DFT results

[DFT-PBEsol] SiGe₃ (#187), neutral Ge vacancy (site 3 of 3), 32-site supercell: calculated gap between the highest occupied and lowest unoccupied levels = 0.000 eV
[DFT-PBE] Mn₃Sn (#194): DOS within ~0.2 eV of EF = 0.862 states/eV per atom, spin polarization near the Fermi level = -1.47 %, maximum local spin moment = 1.746 μ_B [observed: ordered moment = 2.54 μB (single crystal, for Mn, single-crystal neutron diffraction at 300 K)]